Simulation summary

## lonsdaleite (carbon) in P6_3/mmc, #194, (0001)-plane biaxial strain: +1%
LDA results
theoretical direct band gap: 4.788 eV
measured: unstrained C (diamond, Fd-3m): smallest direct gap = 7.3 eV

## B3 silver monobromide
GGA-PBE results
theoretical direct band gap: 1.043 eV
measured: AgBr (phase not stated): smallest direct gap = 4.44 eV (4.2 K, exciton peak plus binding energy, optical absorption)

## KLaZr2O6 in Amm2, #38
HSE06@PBE results
theoretical direct band gap: 5.462 eV

## calcium hafnium oxide in Pm-3m, #221, lattice fixed to that of CaTiO3
vdW-DF results
theoretical direct band gap: 4.040 eV

## MgZnSe2 in P3m1, +2.4% biaxial strain in the (0001) plane, other dimensions held
HSE results
theoretical direct band gap: 2.391 eV

## Sn3GeO8 in Cmmm, -1% uniaxial strain along [001]
rSCAN results
theoretical direct band gap: 1.318 eV

## tetragonal zirconium oxide
HSE results
theoretical direct band gap: 5.744 eV
measured: ZrO2 (tetragonal, P42/nmc): smallest direct gap = 5.87 eV (film, nanostructure, 5 nm layers in Al2O3 nanolaminate, Al2O3 absorption subtracted, optical transmission and reflection)

## CsH2SbO4 in P2_1, #4, (001)-plane biaxial strain: -2.25%
revPBE results
theoretical direct band gap: 2.812 eV

## TeSO6 in R-3, #148, external pressure of 4.5 GPa
HSE06@PBE results
theoretical direct band gap: 3.142 eV

## Ba2TiSnO6 in P4/mmm, -1.2% uniaxial strain along [001]
GGA-PBE results
theoretical direct band gap: 2.711 eV

## rock salt rubidium chloride, (001)-plane biaxial strain: -1.5%
HSE results
theoretical direct band gap: 6.344 eV
measured: unstrained RbCl (Fm-3m): band gap = 8.3 eV

## ordered Hf0.5Zr0.5O2 in P-4m2, #115, (100)-plane biaxial strain: -1.2%
HSE06@PBE results
theoretical direct band gap: 6.313 eV

## TlPbI3 in Pm-3m, on the lattice of CsPbI3
PBE0 results
theoretical direct band gap: 2.705 eV
measured: unstrained TlPbI3 (Cmcm): band gap = 2.3 eV

## wurtzite boron monoarsenide in P6_3mc, #186
GGA-PBE results
theoretical direct band gap: 2.103 eV
measured: BAs (F-43m): smallest direct gap = 4.12 eV (298 K, ellipsometry)

## ordered W0.5Mo0.5Te2 in Pmmn, #59
HSE06@PBE results
theoretical direct band gap: 1.285 eV

## rhombohedral barium titanium oxide
GW (G0W0 from PBE) results
theoretical direct band gap: 4.265 eV
measured: BaTiO3 (tetragonal, P4mm): smallest direct gap = 3.05 eV (single crystal, 298 K, from k^2 extrapolation, optical absorption edge)

## cubic Sc2O3 in Ia-3
GGA-PBE results
theoretical direct band gap: 3.907 eV
measured: band gap = 6.0 eV (cubic)

## dizinc pyrophosphate in C2/m, #12, lattice fixed to that of Zn2As2O7
HSE06@PBE results
theoretical direct band gap: 4.980 eV

## ordered Ga0.25Al0.75P0.5As0.5 in Pm, #6, uniaxial [001] strain of +2.4%, laterally clamped
HSE06@PBE results
theoretical direct band gap: 1.914 eV

## boron subphosphide in R-3m, #166, (10-10)-plane biaxial strain: +2%
HSE06@PBE results
theoretical direct band gap: 3.441 eV

## Sr2ZrSnO6 in I4/m, +1.6% uniaxial strain along [001]
LDA (VWN) results
theoretical direct band gap: 3.958 eV

## titanium orthosilicate in Cmmm, #65, (001)-plane biaxial strain: -3%
B3LYP results
theoretical direct band gap: 3.126 eV

## ordered AlAs0.5P0.5 in P-4m2, #115
GLLB-SC results
theoretical direct band gap: 2.399 eV

## SnSi5C6 in P3m1, #156
HSE06@PBE results
theoretical direct band gap: 3.427 eV

## ordered Mg0.25Zn0.75O in Amm2, #38
LDA results
theoretical direct band gap: 1.264 eV
measured: Mg0.25Zn0.75O (alloy, wurtzite, P63mc): band gap = 3.8 eV (film, 300 K, optical absorption)

## stishovite (SiO2) in P42/mnm
GGA-PBE results
theoretical direct band gap: 5.279 eV
measured: optical gap = 8.75 eV (single crystal, 290 K, optical absorption threshold)

## ordered MgS0.5Te0.5 in P3m1, #156
GLLB-SC results
theoretical direct band gap: 3.477 eV

## BiSbSe3 in Cm, #8
HSE06@PBE results
remark: doubtful: the step to a band edge, which was taken from another method's bands, may not hold here
theoretical direct band gap: 0.519 eV

## ordered Sn0.5Ge0.5Sb2S4 in P1, #1
GGA-PBE results
theoretical direct band gap: 1.382 eV

## ordered YIn0.5Ga0.5O3 in P-6m2, #187
WC results
theoretical direct band gap: 2.582 eV

## SnPO3 in C2/m
optB88-vdW results
theoretical direct band gap: 1.943 eV

## ordered In0.75Ga0.25Te0.5Se0.5 in C2, #5
HSE results
theoretical direct band gap: 0.721 eV